According to MS2, Au2CTa2 (R-3m) has a volume of 15.0 Å³/atom.
At the EAM (force field) level, AgPt5 (P4/mmm) (+1.6% biaxial strain in the (100) plane) shows a volume of 15.5 Å³/atom.
At the DFT-r2SCAN level, AsAu3Ba6Sb2 (C2/m) (C2/m order) shows a volume of 34.1 Å³/atom.
According to DFT-PBEsol, In2AgAu3Sn3 (P3m1) has a volume of 23.2 Å³/atom.
According to SevenNet-0 (machine-learned potential), HgPbTe2 (C2/m) has a volume of 34.5 Å³/atom.
According to DFT-r2SCAN, Cs2F6LiRh (P-3m1) (-1% uniaxial strain along [11-20]) has a volume of 17.0 Å³/atom.
At the DFT-PBEsol level, Fe2N3NaSr2 (C2/c) shows a volume of 15.6 Å³/atom.
According to DFT-r2SCAN, Al7As2PSb4 (R3m) has a volume of 26.2 Å³/atom.
According to DFT-PBEsol, Ag4Au4Si (I4/mmm) has a volume of 16.6 Å³/atom.
At the rev-vdW-DF2 level, S2Sc3Te (P-3m1) shows a volume of 22.2 Å³/atom.
According to DFT-PBEsol, Fe7ScZr (Cm) has a volume of 12.9 Å³/atom.
At the DFT-PBEsol level, ordered Cs0.5K0.5CuC2 (P4/mmm) (+0.5% biaxial strain in the (001) plane) shows a volume of 25.6 Å³/atom.
At the DFT-HSE06 level, MnPt4Zn3 (Pmmm) shows a volume of 14.5 Å³/atom.
According to PET-OMat-S (machine-learned potential), Co4Ru (I4/m) has a volume of 11.4 Å³/atom.
According to DFT (LDA), ordered ScAgCuIn0.5Ga0.5 (P-4m2) has a volume of 16.0 Å³/atom.
At the MACE-MPA-0 (machine-learned potential) level, V5Se4 (I4/m) shows a volume of 16.0 Å³/atom.
According to SevenNet-l3i5 (machine-learned potential), Fe8MnNi3 (Pmmm) (at 7.5 GPa) has a volume of 11.0 Å³/atom.
At the DFT-HSE06 level, CNb2 (P-3m1) (+1% biaxial strain in the (11-20) plane) shows a volume of 14.1 Å³/atom.
At the SevenNet-l3i5 (machine-learned potential) level, pyrochlore Mo2O7Y2 (+0.8% uniaxial strain along [001]) shows a volume of 12.9 Å³/atom. In experiments on unstrained Mo2O7Y2 (Fd-3m), the volume is 12.17 Å³/atom (diffraction).
According to DFT-PBEsol, As5In6P (C222) (+3% biaxial strain in the (100) plane) has a volume of 28.2 Å³/atom.
At the DFT-r2SCAN level, NbO8P2Rb (C2/m) shows a volume of 15.8 Å³/atom.
At the PET-OMat-S (machine-learned potential) level, ordered ScTe0.5S0.5 (R3m) (-1% biaxial strain in the (10-10) plane) shows a volume of 21.0 Å³/atom.
At the DFT (LDA) level, InNb2Rh2 (I4/mmm) shows a volume of 16.1 Å³/atom.
At the DFT-r2SCAN level, As2BeCs4 (R-3m) shows a volume of 43.6 Å³/atom.